DFT results

| Formula | Space group | System | experimental value | Functional | Result |
|---|---|---|---|---|---|
| Cs2LiYI6 | Fm-3m | - | - | B1WC | calculated band gap 3.99 eV |
| wadsleyite (Mg2SiO4) | - | +1.2% (001) biaxial strain | Mg2SiO4 (Imma): a = 5.7, b = 11.438, c = 8.257 Å (diffraction, on the paper's own axes); unstrained Mg2SiO4 (β-spinel, Imma): density 3.472 g/cm³ | DFT (r2SCAN) | cell parameter a 5.763 angstrom; unit-cell parameter b 11.56 angstrom; lattice parameter c 8.161 angstrom; mass per unit volume 3.437 g/cc; mean NN distance 1.787 angstrom; shortest center-to-vertex distance in the Si coordination polyhedron 1.641 angstrom |
| Ba2Ag2HfS5 | C2/m | - | - | DFT (r2SCAN) | cell volume per atom 24.0 A^3/atom |
| Co2PtAl3 | Cmmm | - | - | PBEsol+DMFT | largest lasting magnetic moment of any d shell in the paramagnetic regime 0.220 Bohr magnetons; maximum short-time (τ = 0) d-shell moment 1.343 Bohr magnetons; mass enhancement m*/m 1.411 |